compound & symmetry & system & method & volume [Å³ per atom] & measured \\
\hline
PtCu$_2$ & Cmcm & - & PET-OMat-S (machine-learned potential) & 13 & - \\
magnesium sesquicarbide (Mg$_2$C$_3$) & Pnnm & -3.6% isotropic strain within the (001) plane & r2SCAN meta-GGA & 12 & - \\
PtInSi & F$\bar{4}$3m & - & PET-MAD-S 1.6 (machine-learned potential) & 19 & - \\
MAX-phase Zr$_2$InN & - & uniaxial strain ∥ [0001]: -0.75% & DFT (PBEsol) & 17 & - \\
IrPdCuGa & F$\bar{4}$3m & +1% isotropic strain within the (001) plane & HSEsol+SOC & 13 & - \\
Hg$_2$MnZnS$_2$Se$_2$ & P1 & -1.5% isotropic strain within the (001) plane & DFT (PBEsol) & 23 & - \\
Al$_2$Cu & C2/m & - & r2SCAN meta-GGA & 14 & Al2Cu (I4/mcm): volume = 14.96 Å³/atom (diffraction) \\
Pb$_2$TeBr$_2$ & R$\bar{3}$m & - & r²SCAN+rVV10+SOC & 35 & - \\
Ga$_5$N$_4$As & Imm2 & - & GFN1-xTB (tight binding) & 15 & - \\
La$_2$AlPtGe$_2$ & Pc & - & r2SCAN meta-GGA & 23 & - \\
AlGaSe$_5$ & I$\bar{4}$ & at 0.5 gigapascals & PET-OMAD-S (machine-learned potential) & 23 & - \\
Mg3SSe2 & Immm & - & r2SCAN meta-GGA & 19 & - \\